Computed values

We ran r2SCAN on the (011) surface of orthorhombic Ga6Co5 (Immm, no. 71) and found that its work function is 4.15 eV.
We ran r2SCAN on hexagonal Pt5Pr (P6/mmm, no. 191) and found that its bulk modulus is 199 GPa.
When monoclinic CsAs3O8 (C2/c, no. 15) is calculated with HSE06, the volume is 14.8 Å³ per atom. In experiments on CsAs3O8 (C2/c), the volume is 14.53 Å³/atom (293 K, diffraction).
When the (21-31) surface of hexagonal Ni3Co3Fe (P63/m, no. 176) is calculated with r2SCAN, the work function is 4.76 eV.
When a neutral O vacancy in BaSr3Zr4O12 (Pm) is calculated with r2SCAN, the change of the net moment by a vacancy is 0.00 μB.
When hexagonal Li2O2 (P63/mmc) is calculated with HSE06, the theoretical least direct gap is 4.40 eV. In the lab, Li2O2 (P63/mmc) shows an optical gap of 3.0 eV (powder, 295 K, UV/Vis diffuse reflectance).
We ran r2SCAN+rVV10 on tetradymite-type Bi2Te2Se (R-3m) and found that its theoretical band gap of a free layer is 1.14 eV.
When cubic BiCoZr (F-43m, no. 216) is calculated with r2SCAN, the density is 10.09 g/cm³, the energy above competing phases is -94 meV/atom and the cohesive energy is 4.65 eV/atom.
When Ni2Cu3Ga8 (Cmmm) is calculated with r2SCAN, the mean energy of a set of vacancies is 0.19 eV.
We ran r2SCAN+rVV10 on interstitial C in CdZn3Te4 (P-43m) (remark: with the framework broken) and found that its binding energy of one added C atom is -4.91 eV.
We ran r2SCAN, from the Fermi surface on tetragonal Ir8Mn (I4/mmm, no. 139) and found that its mean plasma frequency is 5.70 eV.
When Na3Pd (Fm-3m) is calculated with r2SCAN, the density is 3.19 g/cm³, the energy above competing phases is 85 meV/atom, the cohesive energy is 1.82 eV/atom and the states at Fermi level is 0.35 per eV per atom.
When Ca23PdSn4O32 (Cmmm) is calculated with r2SCANh, the formation energy is -2.87 eV per atom.
We ran r2SCAN on the (100) surface of Ba5Ti2N6 (P-1) and found that its surface energy is 0.58 J/m².
We ran r2SCAN on triclinic Ni3CuO6 (P-1, no. 2) and found that its shear modulus is 48 GPa and its Young's modulus is 125 GPa.
When rhombohedral ULa6O12 (R-3, no. 148) is calculated with r2SCAN+rVV10, the formation energy is -3.77 eV per atom.
We ran r2SCAN on In2Ga4O9 (P-3c1) and found that its elongation of the equilibrium shape is 1, its flatness of the equilibrium shape is 1.09, its mean surface energy of the equilibrium shape is 1.36 J/m², its formation energy of a 5 nm particle is -1.844 eV per atom and its sphericity of the equilibrium shape is 0.95.
When TaSeS (P3m1) is calculated with r2SCAN+rVV10, the shear modulus is 32 GPa and the Young's modulus is 79 GPa.
We ran r2SCAN on inverse Heusler Fe2CoSi (F-43m) and found that its energy of the cheapest swap of two unlike atoms is -0.11 eV.
We ran r2SCAN on Cu16Ga15MoSe24S8 (P1) (remark: the magnetic order is undecided) and found that its largest atomic moment is 0.60 μB, its magnetisation is 0.01 T and its lead of parallel spins over the best other order is 0.0 meV per magnetic atom.
When monoclinic Ti48PS24 (P2/m, no. 10) (NM calculation) is calculated with r2SCAN, the volume is 14.7 Å³ per atom.
When monoclinic AgMn15Sr8Sb16 (Cm, no. 8) is calculated with r2SCAN+rVV10, the largest atomic moment is 4.26 μB, the magnetisation is 0.05 T, the size of the spin polarisation at Fermi level is 6 % and the lead of parallel spins over the best other order is -198 meV per magnetic atom.
When hexagonal Sr3SbAs2 (P-62m, no. 189) is calculated with HSE06, the theoretical least direct gap is 1.29 eV and the theoretical band gap with spin-orbit coupling is 0.21 eV.
We ran r2SCAN on monoclinic TcRb3N3 (P21/c, no. 14) and found that its net magnetic moment is 0.00 μB per atom.